## HfMoO5 in Pmn21, at 2 GPa
HSE06@PBE results
theoretical smallest valence-to-conduction band gap at the same k-point: 2.412 eV

## Y2Sc2AlN5 in R3m
GGA-PBEsol results
remark: doubtful: the gap is so narrow that the bands may be crossed or inverted
theoretical smallest valence-to-conduction band gap at the same k-point: 0.999 eV

## SrPbSn2O6 in Amm2
TPSS results
theoretical smallest valence-to-conduction band gap at the same k-point: 2.314 eV

## HfZrSi2O8 in I-4m2
GGA-PBE results
theoretical smallest valence-to-conduction band gap at the same k-point: 4.927 eV

## Mg4CdZnO6 in P-3m1
TASK results
theoretical smallest valence-to-conduction band gap at the same k-point: 3.553 eV

## LaYAl2O6 in R32, -3% uniaxial strain along [0001]
HSE06@PBE results
theoretical smallest valence-to-conduction band gap at the same k-point: 6.705 eV

## AgPO2H2 in C2/m
HSE06@PBE results
theoretical smallest valence-to-conduction band gap at the same k-point: 4.375 eV

## InAl2Sb3 in P1
r2SCAN meta-GGA results
theoretical smallest valence-to-conduction band gap at the same k-point: 1.207 eV

## Ge2TeSe, nanosheet, +1% uniaxial strain along a shortest lattice vector
HSE06@PBE results
theoretical smallest valence-to-conduction band gap at the same k-point: 1.219 eV

## GaCl3, nanosheet
HSE06 hybrid DFT results
theoretical smallest valence-to-conduction band gap at the same k-point: 5.572 eV

## Bi2ScAlO6 in P4/mmm
HSEsol results
theoretical smallest valence-to-conduction band gap at the same k-point: 2.074 eV

## cubic double perovskite Ba2BiTaO6, +1% uniaxial strain along [001]
GGA-PBE results
theoretical smallest valence-to-conduction band gap at the same k-point: 2.697 eV
experiment: Ba2BiTaO6 (R-3): band gap = 3.2 eV (film, 40 nm, optical absorption)